First-principles data

Calculations on Hf2ZrS6 (space group C2/m) with PBE+D3(BJ) yield an atomic volume of 21.7 Å³ per atom. With revPBE, we obtain for monoclinic zirconia(010) surface (slab thickness = 10.5 Å) an EA of 1.53 eV. Experiment gives ZrO2 (phase not stated) an electron affinity of 2.5 eV. With PBE, we obtain for a (11-20)-oriented surface of trigonal LaLuO3 (lanthanum lutetium oxide) (space group P3m1) (slab thickness = 7.5 Å) an IP of 4.17 eV. With PBEsol, we obtain for L10 NiFe an a of 2.467 Å, a unit cell dimension c of 3.534 Å, a D_calc of 8.844 g/cc, a mean nearest-neighbour (NN) spacing of 2.467 Å and a shortest interatomic distance of 2.467 Å. In the lab, NiFe (P4/mmm) shows a = 2.533, c = 3.582 Å (tetrataenite, X-ray diffraction). In the lab, NiFe (tetrataenite, P4/mmm) shows a density of 8.275 g/cm³ (calculated from cell). With GFN1-xTB (tight binding), we obtain for S(W)^{0} in trigonal ordered W0.5Mo0.5S2 (space group P-3m1) (cell size N_atoms = 48) (remark: doubtful: it relaxed to a cell whose proportions differ from the given one's by over 8%) a calculated width of the largest electronic gap close to E_F of 0.273 eV and a calculated ε(lowest unoccupied) − ε(highest occupied) of 0.273 eV. When undoped W0.5Mo0.5S2 (alloy, P63/mmc) is measured, the band gap is 1.4 eV (photoluminescence at ambient conditions). Calculations on trigonal InGa2As2Sb(11-20) surface (space group P3m1) (slab thickness = 8.5 Å) with LDA yield a calculated lowest direct bandgap of 0.823 eV. Calculations on tetragonal CoCu2(001) surface (space group I4/mmm) (slab thickness = 16.5 Å) with LDA yield a work function Φ of 4.99 eV. With r2SCAN, we obtain for a neutral Mg vacancy (site 1 of 2) in MgZn2O3 (space group R3) (24-atom cell) an average displacement of first-nearest-neighbor atoms away from the defect site of 0.215 Å and a maximum atomic displacement in the host lattice of 0.232 Å. Calculations on trigonal ordered InAs0.5Sb0.5 (space group P3m1) with PBE yield an a of 4.526 Å, a unit cell dimension c of 7.448 Å, a D_calc of 5.357 g/cc, a mean nearest-neighbour (NN) spacing of 2.734 Å and a shortest interatomic distance of 2.688 Å. Calculations on orthorhombic Pb2SnSeTe2 (space group Imm2) with PET-OMat-S (machine-learned potential) yield a minimum optical phonon frequency ω_min at the Γ point (imaginary modes negative) of -29.53 cm-1. Calculations on 2H-tantalum disulfide with LDA yield an atomic volume of 17.8 Å³ per atom. Experiment gives TaS2 (P63/mmc) a volume of 19.18 Å³/atom (diffraction). With PBEsol, we obtain for a (100)-oriented surface of orthorhombic Ca2SnO4 (calcium orthostannate) (space group Pbam) (slab thickness = 8.6 Å) a specific surface energy of 1.62 J m-2. Calculations on Zn(Al) (next to 1 Al and 3 S) in hexagonal ordered AlSe0.5S0.5 (space group P-6m2) (substitution level 1/16) with PBE+D3(BJ) yield an energy of substitution of 1.12 eV. With PBE, we obtain for Vac(Hf)^{0} (next to 6 N) in cubic Hf4CN3 (space group Pm-3m) (cell size N_atoms = 32) a DOS near E_F (about ±0.4 eV) of 0.219 states/eV per atom. Calculations on orthorhombic Pb3SSeTe(010) surface (space group Imm2) (slab thickness = 9.5 Å) with PBE yield a specific surface energy of 0.16 J m-2. With r2SCAN, we obtain for the (100) surface of CoPtGeSi (space group P21) (4.8 Å film) a calculated band-gap energy of 0.00 eV. Calculations on triclinic Na2CuAgCo4O8 (space group P-1) with r2SCAN yield an average distance from Cu to its 6 nearest neighbors of 2.323 Å. Calculations on ilmenite-type calcium stannate(0001) surface (slab thickness = 20.3 Å) with AM05 yield a calculated lowest direct bandgap of 3.300 eV. With PBE, we obtain for corundum-type indium oxide(0001) surface (space group R-3c) (slab thickness = 7.4 Å) an EA of 5.08 eV. In experiments on In2O3 (Ia-3), the electron affinity is 4.5 eV. With MACE-MPA-0 (machine-learned potential), we obtain for trigonal Al2AsBi (space group P3m1) an atomic volume of 27.9 Å³ per atom. With PBEsol, we obtain for In(Sn) in tetragonal ordered Sn0.5Si0.5O2 (space group P-421m) (substitution level 1/4) (remark: doubtful) an energy of substitution of 1.86 eV. With PBE, we obtain for Vac(Se)^{0} (site 2 of 2) in rhombohedral IrSeTe (space group R3) (cell size N_atoms = 24) an average displacement of first-nearest-neighbor atoms away from the defect site of 0.004 Å and a maximum atomic displacement in the host lattice of 0.354 Å. Calculations on RhPt (space group R-3m) with PBEsol yield an a of 2.732 Å, a unit cell dimension c of 13.31 Å, a D_calc of 17.25 g/cc, a mean nearest-neighbour (NN) spacing of 2.722 Å and a shortest interatomic distance of 2.722 Å. With PET-OMAD-S (machine-learned potential), we obtain for IrPtSi2 (space group P21/m) an atomic volume of 14.5 Å³ per atom.